Compound; Symmetry; Case; Functional; Remark; Result; observed
NiAs-type BiPt; -; -; optB88-vdW; -; V/N 24.5 Å³/atom; volume 22.13 Å³/atom (diffraction)
monoclinic InB5N4P2; Cm, no. 8; -; PBE+D3; -; density of states within about 0.4 eV of the Fermi energy 0.079 states/eV per atom; -
orthorhombic NiTi3Si4; Pmm2, no. 25; 16 GPa; PBE; -; V/N 12.5 Å³/atom; -
monoclinic GeSn2N4; Pm, no. 6; -; PBEsol; -; formation enthalpy 0.14 eV/atom; -
trigonal InAu; P3m1, no. 156; -2% equibiaxial strain in (0001); PBE; -; "unit-cell parameter a 3.530 Å; lattice parameter c 25.24 Å; crystal density 11.40 g/cm^3; mean nearest-neighbour (NN) spacing 2.889 Å; smallest first-neighbour distance of gold 2.804 Å; maximum distance from Au to its first-shell neighbors 2.889 Å"; -
HfTi2O6; C222; -; PET-MAD-S 1.6 (machine-learned potential); -; V/N 21.2 Å³/atom; -
trigonal Mo3WTaP5; P3m1, no. 156; -1.6% equibiaxial strain in (10-10); optB88-vdW; -; density of states within about 0.2 eV of the Fermi energy 0.397 states/eV per atom; -
Ba2TiPbO6; Amm2; -; MACE-MPA-0+D3(BJ) (machine-learned potential); -; softest optical mode frequency at q = 0 (negative if unstable) 76.84 cm^-1; -
Ti2SSe3; -; two-dimensional (2D) nanosheet, uniaxial strain εyy = -1.5%, y in-plane and ⊥ shortest lattice vector; PBEsol; doubtful; density of states within about 0.2 eV of the Fermi energy 0.267 states/eV per atom; -
PbBi2Se4; -; sheet, +1% uniaxial strain in its plane, at right angles to a shortest lattice vector; r2SCAN; -; E_vac − E_VBM 6.21 eV; -
HfZrO4; P21/c; -; MACE-MPA-0+D3(BJ) (machine-learned potential); -; E − E(C2/m) -6.73 meV per atom; -
cubic CoZrP; F-43m, no. 216; -; PBEsol; -; "harmonic average of the effective mass of holes over crystal directions 1.217 m_0; Hill-averaged shear modulus GH 89.27 GPa; Young's modulus (Voigt–Reuss–Hill average) 230.4 GPa; elastic constant C11 319.8 GPa; elastic constant C12 115.4 GPa"; -
hexagonal WSSe; P-6m2, no. 187; ordered P-6m2 structure with 5% unlike-atom pairs; PBE+D3(BJ); -; formation enthalpy -0.74 eV/atom; -
monoclinic Zn4Se3Te; Cm, no. 8; -; PET-OMAD-S (machine-learned potential); -; softest optical mode frequency at q = 0 (negative if unstable) 45.52 cm^-1; -
hexagonal FeCuP; P-62m, no. 189; 6 GPa; WC; -; "density of states within about 0.2 eV of the Fermi energy 0.588 states/eV per atom; near-EF spin polarization -1.47 %; maximum local spin moment 1.722 Bohr magnetons"; -
NiAs-type CrTe; P63/mmc; spins ferromagnetic; PBE; doubtful: it includes the strain energy of another functional's geometry; formation enthalpy -0.01 eV/atom; -
rhombohedral TiBaO3; -; under uniaxial strain of -0.8% in the [0001] direction; PBEsol; doubtful; me* 0.96 m_0; unstrained TiBaO3 (P4mm): electron mass 6.5 m_e
monoclinic AlGa2In3P6; Cm, no. 8; under uniaxial strain of -1% in the [100] direction; r2SCAN; -; me* 0.15 m_0; -
tetragonal FeCrLi2O4; I-4m2, no. 119; -; PBE; doubtful; density of states within about 0.2 eV of the Fermi energy 0.575 states/eV per atom; -
rhombohedral FeBiO3; R3c, no. 161; 5 GPa; HSE03; -; calculated VBM–CBM gap 2.91 eV; -
rhombohedral ZrHf; R-3m, no. 166; -; PET-OMat-S (machine-learned potential); without LO-TO splitting; highest phonon wavenumber at q = 0 (without LO–TO splitting) 108 cm^-1; -
VSi; Amm2; -1% uniaxial strain along [001]; r2SCAN; -; calculated VBM–CBM gap 0.00 eV; -
hcp Cd; -; -; PBEsol; -; "unit-cell parameter a 2.940 Å; lattice parameter c 5.660 Å; crystal density 8.813 g/cm^3; mean nearest-neighbour (NN) spacing 2.940 Å; smallest first-neighbour distance of cadmium 2.940 Å; maximum distance from Cd to its first-shell neighbors 3.300 Å"; a = 2.98 Å, density 8.64 g/cm³ (distorted hcp)
monoclinic Cu2AgPt; C2/m, no. 12; -; PBEsol; -; average distance from the Ag site to its 12 nearest neighbors 2.710 Å; -
orthorhombic Al7N2P3As2; Imm2, no. 44; -; PET-OMat-S (machine-learned potential); -; V/N 17.9 Å³/atom; -
MgCd3Zn2Te6; P3m1; +1% biaxial strain in the (0001) plane; PBEsol; -; "unit-cell parameter a 4.517 Å; lattice parameter c 22.01 Å; crystal density 5.372 g/cm^3; mean nearest-neighbour (NN) spacing 2.735 Å; smallest first-neighbour distance of cadmium 2.793 Å; maximum distance from Cd to its first-shell neighbors 2.806 Å"; -
hexagonal MoTaS2Te2; P-6m2, no. 187; under uniaxial strain of +1.6% in the [0001] direction; LDA; -; V/N 20.5 Å³/atom; -
tetragonal InBAs2; P-4m2, no. 115; -; PBEsol; -; "crystal density 5.696 g/cm^3; mean nearest-neighbour (NN) spacing 2.272 Å; unit-cell parameter a 3.736 Å; lattice parameter c 5.755 Å; average distance from the As site to its 2 nearest neighbors 2.172 Å"; -
tetragonal NbHf3O8; P4/mmm, no. 123; -; MACE-MPA-0 (machine-learned potential); -; softest optical mode frequency at q = 0 (negative if unstable) -185.5 cm^-1; -
CdMn3Te4; R3m; -; PBE; -; magnetic moment per atom 1.88 μB per atom; -
rhombohedral BiLiO3; R-3c, no. 167; -; SevenNet-l3i5 (machine-learned potential); -; elastic constant C44 63.49 GPa; -
hexagonal AlNbTiC; P-6m2, no. 187; +1.6% equibiaxial strain in (0001); rev-vdW-DF2; -; V/N 14.4 Å³/atom; -